1. MnB4 [Immm]: DFT-PBEsol unit-cell parameter a 2.933 angstrom, unit-cell parameter b 4.588 angstrom, c 5.347 angstrom, theoretical density 4.532 g/cm3, average nearest-neighbour interatomic distance 1.774 angstrom [lab value: MnB4 (C2/m): density = 4.45 g/cm³ (X-ray density)]
2. Ca3SiO [Imma], +1% uniaxial deformation along [100]: hybrid DFT (HSE06) unit-cell parameter a 6.720 angstrom, unit-cell parameter b 9.398 angstrom, c 6.666 angstrom, theoretical density 2.592 g/cm3, average nearest-neighbour interatomic distance 2.513 angstrom, d_min(Si–first shell) 3.097 angstrom [lab value: Ca3SiO (Imma): a = 6.67, b = 9.43, c = 6.67 Å (powder X-ray diffraction, on the paper's own axes)]
3. C18H8N4O2 [C2/m], at 2 GPa: r²SCAN+D3(BJ) unit-cell parameter a 10.08 angstrom, unit-cell parameter b 15.73 angstrom, c 3.535 angstrom, theoretical density 1.852 g/cm3, average nearest-neighbour interatomic distance 1.200 angstrom, d_min(H–first shell) 1.081 angstrom [lab value: C18H8N4O2 (C2/m): a = 10.591, b = 16.035, c = 3.802 Å (296 K, X-ray diffraction, on the paper's own axes)]
4. Hf4ZrN4 [I4/m], (001) in-plane biaxial strain of -0.5%: DFT (r2SCAN) unit-cell parameter a 7.165 angstrom, c 4.525 angstrom, theoretical density 12.31 g/cm3, average nearest-neighbour interatomic distance 2.208 angstrom, d_min(Hf–first shell) 2.195 angstrom, maximum first-shell bond length around hafnium 2.263 angstrom
5. LaY3Ge2Mo2O16 [C2], (010) in-plane biaxial strain of +3%: DFT (r2SCAN) unit-cell parameter a 7.521 angstrom, unit-cell parameter b 10.89 angstrom, c 7.494 angstrom, theoretical density 5.404 g/cm3, average nearest-neighbour interatomic distance 1.889 angstrom, d_min(Ge–first shell) 1.789 angstrom
6. Au2GeSe3 [Cc]: DFT-PBEsol unit-cell parameter a 6.764 angstrom, unit-cell parameter b 12.68 angstrom, c 6.645 angstrom, theoretical density 8.223 g/cm3, average nearest-neighbour interatomic distance 2.435 angstrom, lattice parameter β (conventional cell) 94.26 degrees
7. NbMoRuCo [F-43m]: DFT-PBEsol unit-cell parameter a 6.079 angstrom, theoretical density 10.32 g/cm3, average nearest-neighbour interatomic distance 2.632 angstrom, d_min(Mo–first shell) 2.632 angstrom, maximum first-shell bond length around molybdenum 2.632 angstrom
8. YTaO4 (yttrium tantalate) [Cmc21], -3% uniaxial deformation along [001]: DFT (r2SCAN) unit-cell parameter a 3.879 angstrom, unit-cell parameter b 15.25 angstrom, c 5.251 angstrom, theoretical density 7.138 g/cm3, average nearest-neighbour interatomic distance 1.995 angstrom, d_min(Ta–first shell) 1.882 angstrom [lab value: unstrained YTaO4 (phase not stated): density = 7.5 g/cm³ (Nb-activated phosphor)]